Calculated properties

formula & symmetry & system & functional & remark & calculated smallest valence-to-conduction band gap at the same k-point [eV] & experiment \\
\hline
Ne & Fm-3m & at 4 GPa & rVV10 & - & 12.33 & Ne (solid, Fm-3m) at ambient pressure: band gap 21.4 eV (single crystal) \\
Ag₄TeSe₂ & P1, no. 1 & uniaxial strain ε = +2% along [100] & DFT-HSE06 & doubtful & 0.913 & - \\
N (nitrogen) & C2/m, no. 12 & at a pressure of 2 GPa & HLE16 & - & 7.806 & N2 (Pa-3): optical gap 8.5 eV (film, 6 K, VUV absorption) \\
Se₃Te₂ & Cc, no. 9 & under biaxial strain of +1.2% in the (001) plane & r2SCAN+D3(BJ) & - & 1.161 & Te0.4Se0.6 (alloy, P3121): band gap 1.25 eV (film, transmittance and reflectance) \\